Computed values

formula; space group; system; theory; result; expt.
intermetallic Mn₂Au₃Ni₃; P4̄m2; lattice fixed to that of Mn₂Pd₃Ni₃; GGA-PBE; "average nearest-neighbour interatomic distance 2.611 Å; average distance from the Au site to its 12 nearest neighbors 2.675 Å"; -
Si4C3Ge; Amm2; -; GGA-PBEsol; V/N 12.6 Å³/atom; -
zirconium aluminum antimonide (Zr₁₀Al₃Sb₃); P6̄2m; -; GGA-PBE; "unit-cell parameter a 8.387 Å; unit-cell parameter c 5.720 Å; theoretical density 6.474 g cm⁻³; average nearest-neighbour interatomic distance 2.859 Å; shortest Sb–X distance (X in the first shell) 2.906 Å; longest Sb–neighbour distance in the first coordination sphere 3.377 Å"; -
Cs₄As₃Cl₃; Cm; biaxially strained by +2% in the (001) plane; r²SCAN; "unit-cell parameter a 10.54 Å; b-axis lattice constant 9.202 Å; unit-cell parameter c 9.499 Å; theoretical density 3.300 g cm⁻³; average nearest-neighbour interatomic distance 3.060 Å; shortest Cl–X distance (X in the first shell) 3.293 Å"; -
cobalt nickel cadmium nitride (Co₃Ni₃Cd₂N₂); Pmmm; under uniaxial strain of +3% in the [100] direction; GGA-PBEsol; V/N 11.0 Å³/atom; -
lead tin titanium oxide (Pb₂SnTiO₆); I4mm; -; HSE03; calculated minimum direct band gap 3.594 eV; -
ZrSi2C2Sn; Imm2; -; MACE-MPA-0 (machine-learned potential); formation energy 0.10 eV atom⁻¹; -
indium gallium aluminum phosphide (InGa₃Al₂P₆); Pm; under uniaxial strain of +1% in the [010] direction; r²SCAN; calculated bandgap energy 1.83 eV; -
magnesium phosphide; P3̄m1; -; GGA-PBEsol; V/N 19.2 Å³/atom; Mg3P2 (Pn-3m): volume 20.75 Å³/atom (diffraction)
ordered ZnSn₀.₅Si₀.₅O₃; R3; -; GGA-PBE; direction-averaged hole mass m_h (harmonic mean) 2.259 m₀; -
sodium tantalum oxide (Na₃TaO₈); I4̄2m; -; r²SCAN; V/N 12.2 Å³/atom; -
Zr₄CdGeC₂; P6̄m2; -; PET-MAD-S 1.6 (machine-learned potential); formation energy -0.81 eV atom⁻¹; -